* MgCrRh2 [No. 123]: r2SCAN volume 14.1 Å³/atom
* K2Ac2Zr3O10 [No. 139]: r2SCAN volume 15.6 Å³/atom
* Mg2Ti4CN [No. 164]: r2SCAN volume 15.0 Å³/atom
* CsLuFeSe3 [P21/m]: r2SCAN+rVV10 volume 29.8 Å³/atom
* TaNi4Zn3 [No. 123]: r2SCAN volume 12.2 Å³/atom
* SrCa5 [No. 38]: r2SCAN volume 45.3 Å³/atom
* ErNb6Sn5 [No. 166]: r2SCAN volume 20.8 Å³/atom; vs lab value: volume = 20.46 Å³/atom (293 K, diffraction)
* CaCuF6 [No. 166]: r2SCAN volume 11.4 Å³/atom
* Cs3RbMo2S8 [P-3m1]: r2SCAN+rVV10 volume 34.2 Å³/atom
* RbPr2CuS4 [No. 63]: r2SCAN+rVV10 volume 25.4 Å³/atom
* HfRh6Ge4 [No. 187]: r2SCAN volume 15.0 Å³/atom
* C10H8N12O2Zn2 [C2/c]: r2SCAN+rVV10 volume 10.0 Å³/atom
* Tl3Sc3NpSe8 [R-3m]: r2SCAN+rVV10 volume 27.7 Å³/atom
* NaLi3Pb2O6 [No. 12]: r2SCAN volume 11.5 Å³/atom
* FrCuSb2S4 [No. 15]: r2SCAN+rVV10 volume 27.8 Å³/atom
* LaAuTeS [No. 57]: r2SCAN+rVV10 volume 25.1 Å³/atom